Computed values

When PbSi2 in C2/m (on the lattice of SnSi2) is calculated with DFT (PBE), the density of states at the Fermi energy is 0.054 states/eV per atom.
When L12 Al3Y is calculated with DFT (r2SCAN), the V/N is 19.1 Å^3/atom.
We ran SevenNet-l3i5 (machine-learned potential) on HfSiC2 in P3m1 and found that its V/N is 13.2 Å^3/atom.
When AsGaSe2Te in R3m is calculated with PBE+D3(BJ), the V/N is 23.6 Å^3/atom.
We ran DFT (r2SCAN) on Al4Ir2Ru2Mo in P3m1 (+1.5% uniaxial strain along [0001]) and found that its V/N is 16.9 Å^3/atom.
We ran HSE06@PBE on a sheet of WSeTe (+2.4% biaxial strain in its plane) and found that its theoretical band-gap energy is 1.50 eV.
We ran PET-OMat-S (machine-learned potential) on a two-dimensional (2D) nanosheet of CrWSn2S8 (+4.5% biaxial strain in its plane) and found that its strain energy is 16.30 meV per atom and its mean in-plane 2D stress (positive = tensile) is 2.065 N/m.
When MnP-type CrP in Pnma (-0.75% biaxial strain in the (001) plane) is calculated with DFT (r2SCAN), the V/N is 11.9 Å^3/atom. Measurements on unstrained CrP (Pnma) find a volume of 12.47 Å³/atom (diffraction).